Compound; Symmetry; Case; Functional; Remark; Result; measured
OSc3Zn; Pm-3m; F substitutional on O, 1 out of 7; HSE12; -; density of states within about 0.4 eV of the Fermi level 0.349 states/eV per atom; -
CSiTaV; P-3m1; -; rMS-RPBEl; -; density of states within about 0.4 eV of the Fermi level 0.427 states/eV per atom; -
In5As3Sb2; C2/m; neutral Sb vacancy, 30-atom cell; r2SCAN+D4; -; density of states within about 0.4 eV of the Fermi level 0.401 states/eV per atom; -
CaO4Ti2; Cmcm; Pb substitutional on Ti, 1 out of 12; LDA; -; density of states within about 0.4 eV of the Fermi level 0.429 states/eV per atom; -
Fe3IrSi4; R3; neutral Si monovacancy (next to 5 Fe, 2 Ir and 6 Si), 32-atom simulation cell; r²SCAN; -; "density of states within about 0.4 eV of the Fermi level 0.545 states/eV per atom; spin polarisation near the Fermi level -56.37 %; net spin moment of the cell 16.25 μB; largest spin moment on one atom 2.029 μB"; -
Au5Ca6Cu; C2/m; neutral Cu antisite on the Ca site (next to 6 Au and 2 Cu), 36-atom simulation cell; GGA-PBEsol; -; density of states within about 0.4 eV of the Fermi level 0.587 states/eV per atom; -
Co2Cu5Ni; Pmm2; neutral Co antisite on the Cu site (site 4 of 5), 32-atom simulation cell; r2SCAN+rVV10; -; "density of states within about 0.4 eV of the Fermi level 0.610 states/eV per atom; spin polarisation near the Fermi level -46.77 %; net spin moment of the cell 17.34 μB; largest spin moment on one atom 1.947 μB"; -
paramelaconite (Cu4O3); -; -; rev-vdW-DF2; -; "density of states within about 0.4 eV of the Fermi level 0.449 states/eV per atom; spin polarisation near the Fermi level 5.11 %; largest spin moment on one atom 0.249 μB"; ordered moment = 0.46 μB (single crystal, for Cu, single-crystal neutron diffraction)
Au6GaMg5; C2/m; neutral Ga antisite on the Mg site (next to 8 Au), 24-atom simulation cell; r2SCAN+rVV10; doubtful; density of states within about 0.4 eV of the Fermi level 0.313 states/eV per atom; -
Al3AsN2; P6_3mc; neutral Al monovacancy (next to 1 N), 48-atom simulation cell; r2SCAN+SOC; -; density of states within about 0.4 eV of the Fermi level 0.067 states/eV per atom; -
F6NbZn; Immm; -; GGA-PBEsol; doubtful: the average over energy may be far from the value at the Fermi level itself, and can even change the other way; density of states within about 0.4 eV of the Fermi level 1.017 states/eV per atom; -
LaIrSiN; P4/nmm; P substituting for N, 1 in 8; GGA-PBEsol; -; density of states within about 0.4 eV of the Fermi level 0.314 states/eV per atom; -
Al5TaTi4; P4/mmm; In substitutional on Al (site 2 of 3), 1 out of 20; GGA-PBEsol; -; density of states within about 0.4 eV of the Fermi level 0.800 states/eV per atom; -
C7Hf5Ti2; P-1; -; r²SCAN; -; density of states within about 0.4 eV of the Fermi level 0.133 states/eV per atom; -
PtV3Zr2; P6_3/mmc; neutral vanadium antisite on the Zr site, 36-atom simulation cell; r2SCAN+SOC; -; density of states within about 0.4 eV of the Fermi level 0.930 states/eV per atom; -
ordered Zr0.75Ti0.25N; I4/mmm; Hf substitutional on Zr (site 1 of 2), 16.7% Hf-doped; GGA-PBEsol; -; density of states within about 0.4 eV of the Fermi level 0.372 states/eV per atom; -
GaPt3Si4Sr2; C222; -; r2SCAN-L; -; density of states within about 0.4 eV of the Fermi level 0.371 states/eV per atom; -
Se3Ta2; P2_1/m; -; r²SCAN; -; density of states within about 0.4 eV of the Fermi level 0.393 states/eV per atom; -
Al4CuRuW2; Pmm2; neutral Al monovacancy (next to 6 Al, 2 Ru and 4 W), 32-atom simulation cell; HSEsol; -; density of states within about 0.4 eV of the Fermi level 0.328 states/eV per atom; -
PtRhSi; F-43m; Fe substitutional on Pt, 1 out of 8; GGA-PBEsol; -; "density of states within about 0.4 eV of the Fermi level 0.461 states/eV per atom; spin polarisation near the Fermi level -29.37 %; net spin moment of the cell 2.235 μB; largest spin moment on one atom 2.218 μB"; -
Ga8Pd4Y; I4/mmm; -; MN12-SX; -; density of states within about 0.4 eV of the Fermi level 0.276 states/eV per atom; -
MoTa6; R-3m; -; HSE; -; density of states within about 0.4 eV of the Fermi level 0.912 states/eV per atom; -
PtPd8As2; P-1; -; HSE; -; density of states within about 0.4 eV of the Fermi level 0.472 states/eV per atom; -
Sc6P2Te3S; P-1; Se substituting for P, 1 in 6; r²SCAN; -; density of states within about 0.4 eV of the Fermi level 0.461 states/eV per atom; -